Simulation summary

- hexagonal ordered Sn$_{0.5}$Si$_{0.5}$C in P6$_3$mc, no. 186, under uniaxial strain of -0.75% in the [11$\bar{2}$0] direction: LDA directional harmonic mean hole mass ⟨1/m$_h$*⟩⁻¹ 0.514 m0
- orthorhombic Ag3 Al1 in Pmmn, no. 59: LDA N(E) within ~0.2 eV of E$_F$ 0.305 states/eV per atom
- trigonal Au2 In6 Sn1 in P$\bar{3}$m1, no. 164, +1.2% biaxial strain parallel to (0001): PBEsol average volume per atom 25.7 Å³/atom
- orthorhombic Mo1 Si2 Ti1 in Pmm2, no. 25: PBE (remark: doubtful: it includes the strain energy of another functional's geometry) ΔH$_f$ -0.38 eV atom⁻¹
- orthorhombic Hf1 Ni2 W1 in Pmmm, no. 47: PBEsol ΔH$_f$ -0.09 eV atom⁻¹
- Sc6AlInN8 in P2/m, -0.5% uniaxial strain along [010]: PET-OMAD-S (machine-learned potential) average volume per atom 11.0 Å³/atom
- rutile (titanium dioxide): PBEsol Hill-averaged shear modulus G$_H$ 110.1 GPa, isotropic Young's modulus in the Voigt–Reuss–Hill (VRH) scheme 284.4 GPa, elastic stiffness c11 275.0 GPa, elastic stiffness c12 197.6 GPa, elastic stiffness c13 160.8 GPa; vs experiment: shear modulus = 112.4 GPa (rutile, 298 K, isotropic average), Young's modulus = 283 GPa (rutile, ceramic), C11 = 269 GPa (rutile, 298 K), C12 = 177 GPa, C13 = 149.6 GPa (rutile, single crystal, 298 K, adiabatic)
- tetragonal Co1 Cu1 Sc2 V2 in P4/mmm, no. 123: vdW-DF-cx (remark: doubtful: it includes the strain energy of another functional's geometry) ΔH$_f$ -0.01 eV atom⁻¹
- orthorhombic ordered NiGe$_{0.5}$Si$_{0.5}$ in Pmn2$_1$, no. 31: PET-OMat-S (machine-learned potential) wavenumber of the lowest-lying optical phonon at the Brillouin zone centre (negative if imaginary) 122.3 cm-1
- rhombohedral Al1 Bi2 Fe1 O6 in R3, no. 146: PBEsol (remark: not the ground state; doubtful) directional harmonic mean hole mass ⟨1/m$_h$*⟩⁻¹ 4.553 m0
- anatase hafnium oxide: SevenNet-0+D3(BJ) (machine-learned potential) average volume per atom 14.0 Å³/atom; vs experiment: HfO2 (P21/c): volume = 11.53 Å³/atom (diffraction)
- Sn4C3Ge in P-4m2: PBEsol average volume per atom 18.6 Å³/atom